* ZrSn2S2Se4 (Cm, no. 8), 2D sheet, 1 ML: HSE12s (remark: doubtful) E_vac − E_CBM 5.50 eV
* Y4ScSiTe5 (C2/m, no. 12): BEEF-vdW electronic density of states near the Fermi level (within about 0.4 eV) 0.274 states/eV per atom
* Nb4Mo3Cr (P4/mmm, no. 123), vanadium atom occupying a Nb lattice site (8-fold site), sublattice concentration 1/16: SG4 electronic density of states near the Fermi level (within about 0.4 eV) 0.828 states/eV per atom
* Ag2La4HgSn (Pmmm, no. 47): r2SCAN length of lattice vector a 3.821 angstrom, unit cell dimension b 7.717 angstrom, c-axis lattice parameter 7.882 angstrom
* CsRbPdSe2 (Imm2, no. 44): PBEsol calculated minimum direct energy gap 1.350 eV
* AsP, neutral P vacancy in a sheet, 32-atom simulation cell: r2SCAN (remark: doubtful: a missing or small moment may come from starting with too little spin, or none) electron work function 5.49 eV
* CaZr2Pd9 (P4/mmm): r²SCAN+SOC electronic density of states near the Fermi level (within about 0.4 eV) 0.371 states/eV per atom
* CsGaSe2 (C2/c), neutral Cs vacancy, 32-atom cell, from the pure elements: r2SCAN defect formation enthalpy ΔHf 3.99 eV
* Fe7CoB4 (Amm2, no. 38), Cu atom occupying a Fe lattice site (site 2 of 5), sublattice concentration 1/21: r2SCAN ΔE_sub 1.03 eV
* wurtz-stannite Ag2CdSiS4, Zn atom occupying a Cd lattice site, sublattice concentration 1/4: DSH calculated widest band gap in the vicinity of the Fermi level 2.760 eV, calculated gap between the highest occupied and lowest unoccupied levels 2.760 eV [measured: undoped Ag2CdSiS4 (Pmn21): band gap 2.56 eV (powder, diffuse reflectance)]
* HfTi4Se5Te5 (P3m1, no. 156), neutral Ti vacancy (site 2 of 4), 45-atom simulation cell: r²SCAN+D3(BJ) avg. 1NN radial relaxation around the defect (+ outward, − inward) -0.098 angstrom, greatest distance moved by any host atom 0.173 angstrom
* Y8GeSe3S3 (R-3m, no. 166): HISS electronic density of states near the Fermi level (within about 0.4 eV) 0.346 states/eV per atom